With vdW-DF2, we obtain for orthorhombic Al3AsGa5Sb7 (Pmm2) (remark: doubtful: it includes the strain energy of another functional's geometry) a formation energy of -0.20 eV/atom.
Calculations on orthorhombic CdGaRu (Cmcm) with DFT-r2SCAN yield a density of 9.070 g/cm³, a mean distance to the nearest neighbour of 2.534 Å, a lattice constant a of 4.446 Å and a lattice constant c of 4.509 Å.
Calculations on triclinic C2H2BClF3N (P-1) (at a pressure of 1 GPa) with r2SCAN+D3(BJ) yield a lowest optical phonon at the zone centre (negative if imaginary) of 48.71 cm⁻¹.
Calculations on orthorhombic CaMg2Ru (Cmcm) with SevenNet-l3i5 (machine-learned potential) yield a shear modulus (Hill average) of 20.38 GPa, a Young's modulus (Hill average) of 53.09 GPa, a Poisson's ratio (Hill average) of 0.303, a longitudinal speed of sound in a polycrystal of 4.543 km/s, a transverse speed of sound in a polycrystal of 2.416 km/s and an elastic Debye temperature of 284.4 K.
When CO2 (alpha-CO2 (cubic), Pa-3) is measured, the highest zone-centre phonon is 2344 cm⁻¹ (film, 65 K, infrared transmission spectroscopy). Calculations on tetragonal CO2 (P42/mnm) (at a pressure of 1 GPa) with rVV10 (remark: without LO-TO splitting) yield a highest zone-center phonon frequency of 2276 cm-1.
In the lab, AlFe3 (Fm-3m) shows a formation enthalpy of -78 kJ/mol (assessed experimental data). Calculations on L12 AlFe3 with DFT-r2SCAN yield a formation energy of -0.18 eV/atom.
With MACE-MPA-0 (machine-learned potential), we obtain for triclinic Ag4SSeSi2Te6Zn2 (P1) (remark: without LO-TO splitting) a highest zone-center phonon frequency of 442 cm-1.
Calculations on orthorhombic CdMgO4Pb2 (Pmm2) (in the MgCdSn2O4 lattice) with r2SCAN+D3(BJ) yield an onset of strong absorption (10 per μm) of 1.762 eV, a reflectance at 589 nm of 27.28 %, a refractive index at 589 nm of 2.945, an extinction coefficient at 589 nm of 0.798, a refractive index at 193 nm of 1.592 and an extinction coefficient at 193 nm of 1.086.
With HSE06+D3, we obtain for orthorhombic Ge2H6O2S (Cmcm) a mean electron effective mass of 0.77 m_e.
Calculations on rhombohedral C3Ge3Si4 (R3m) (at a pressure of 4.5 GPa) with PET-OMat-S (machine-learned potential) yield a volume of 14.6 Å³/atom.
With DFT-PBEsol, we obtain for Ba2HfS4 (Pbam) a transverse speed of sound in a polycrystal of 2.279 km/s and an elastic Debye temperature of 253.5 K.
Experiment gives unstrained MnRh (tetragonal CuAu (L1_0) type, P4/mmm) an ordered moment of 2.3 μB (for Mn, 77 K, neutron diffraction). Calculations on L10 MnRh (P4/mmm) (on the lattice of VRh) with PBEsol+SOC yield a density of states within about 0.2 eV of the Fermi level of 1.473 states/eV per atom, a largest spin moment on one atom of 2.858 μB and a largest orbital moment on one atom, in size of 0.027 μB.
With WC, we obtain for monoclinic Ca2In4LaSi4Y (C2/m) a density of states within about 0.4 eV of the Fermi level of 0.380 states/eV per atom.
With DFT-r2SCAN, we obtain for PtFe4Ni3 (C2) a net magnetic moment of 1.78 μB/atom.
With evGW0@r2SCAN, we obtain for orthorhombic Ag2GeMgTe4 (Fmm2) a calculated band gap of 0.67 eV.
With DFT-r2SCAN, we obtain for tetragonal O6ScSr2Ta (P4/mmm) a formation energy of -3.46 eV/atom.